DFT results

At the RPBE level, the (001) face of Nb4TaC4 (I4/m, tetragonal) shows a DFT (RPBE) adsorption energy for O* of -1.116 eV.
According to r2SCAN+rVV10, PbCa3S4 (Pm-3m, cubic) has a volume of 23.9 Å³ per atom.
At the r2SCAN+rVV10 level, Be2TeSe (I-42d) shows a calculated band gap Eg of 2.55 eV.
According to DD-r2SCANH with spin-orbit coupling, SiTeS (P21/c, monoclinic) has an excess of the smallest direct bandgap over the fundamental bandgap at the DD-r2SCANH level of 0.12 eV.
According to r2SCAN, hexagonal dipalladium silicide has an elongation of the equilibrium crystal shape of 1, a flatness of the crystal's equilibrium form of 1.031, a surface area fraction of the dominant form on the equilibrium crystal shape of 44 %, a ⟨γ⟩_Wulff of 1.52 J m⁻², an E_form (5 nm NP) of -0.517 eV/atom and a sphericity of the equilibrium crystal shape of 0.97.
According to r2SCAN+rVV10, cubic SrTiO3 (Pm-3m) has an electron DOS mass of 2.12 m_0, a density of states effective mass of holes mdh of 5.02 m_0, a minimum energy separation to the next conduction band for states near the CBM of 0.00 eV, a lightest principal electron mass of 0.72 m_0, a heaviest principal electron mass of 0.74 m_0 and an energy separation between the CBM and the opposite-spin conduction band edge of 0.00 eV. As measured, it has an electron mass of 1.5 mₑ (a cyclotron mass, at a low temperature, by quantum oscillations, on electron-doped single crystals).
According to HSE06, HfSrGeO5 (C2/c, monoclinic) has a calculated Eg^dir of 5.47 eV.
According to r2SCAN, Sc16Ge15NbO56 (R-3m, rhombohedral) has a mass per unit volume of 5.19 g/cc, a formation energy with respect to competing phases of 24 meV atom⁻¹ and a cohesive energy Ec of 6.06 eV/atom.